{"compound": "Sn2SSe3", "space_group": "P2/m", "method": "PBE+D3(BJ)", "volume [Å³/atom]": 24.9}
{"compound": "rhombohedral InAlO3", "space_group": "R-3c, no. 167", "method": "PBE", "volume [Å³/atom]": 10.3}
{"compound": "rock-salt lead selenide", "space_group": "Fm-3m, no. 225", "method": "PBEsol", "volume [Å³/atom]": 28.4, "experiment": "volume = 28.67 Å³/atom (298 K, diffraction)"}
{"compound": "tetragonal Mg2CdZnO4", "space_group": "P4mm, no. 99", "method": "PBEsol", "volume [Å³/atom]": 10.6}